At the vdW-DF-cx level, trigonal magnesium zinc oxide (MgZn2O3) (P3m1, no. 156) (at 2 GPa) shows a mean atomic volume of 12 A^3/atom.
According to HSE06@PBE, orthorhombic tin zinc oxide (Sn7ZnO8) (Pmm2, no. 25) (-1.5% biaxial strain in the (001) plane, other dimensions held) has a theoretical min. direct gap of 1.768 eV.
At the PET-OMat-S (machine-learned potential) level, hexagonal GaBC (P-6m2, no. 187) shows a mean atomic volume of 11 A^3/atom.
According to DFT-PBE, ilmenite-type ZnSnO3 (+0.5% biaxial strain in the (0001) plane) has a mean atomic volume of 12 A^3/atom.
At the SCAN level, tetragonal cadmium tin oxide (CdSnO2) (P4/nmm, no. 129) (at 6 GPa) shows an electronic DOS in a window of about ±0.2 eV centered on the Fermi energy of 0.170 states/eV per atom.
At the LAK level, Hf3GeO8 (P2/m) (at 3 GPa) shows a CBM effective mass of 0.58 m₀.
According to MACE-MPA-0 (machine-learned potential), rhombohedral Co-Al compound CoAl (R-3m, no. 166) (-2% biaxial strain in the (0001) plane) has an E_strained − E_unstrained of 10.00 meV/atom and a mean in-plane stress σ∥ (positive = tensile) of -6.987 GPa.
At the DFT-PBE level, cubic palladium silicide (PdSi) (P213, no. 198) (on the lattice of CoSi) shows an electronic DOS in a window of about ±0.2 eV centered on the Fermi energy of 0.305 states/eV per atom.
At the DFT (LDA) level, orthorhombic ZrGe2SiO8 (Cmm2, no. 35) shows a ΔHf of -2.6 eV/atom.
According to SevenNet-0 (machine-learned potential), Nb6PtPd (P4/mmm) has a mean atomic volume of 18 A^3/atom.
According to DFT-PBEsol, Cu (Fm-3m) has an a-axis length of 3.577 Å, a theoretical density of 9.219 g/cm^3 and a nearest-neighbor distance averaged over all atoms of 2.530 Å. In the lab, Cu (Fm-3m) shows a = 3.615 Å (fcc) and a density of 8900 kg/m³ (300 K).
According to DFT-PBE, chalcopyrite CuInSe2 (I-42d) (at 1 GPa) (remark: without LO-TO splitting) has a highest optical phonon frequency at Γ of 203 cm^-1. Measurements on CuInSe2 (I-42d) at ambient pressure find a highest zone-centre phonon of 212 cm⁻¹ (unpolarised far-infrared reflectivity).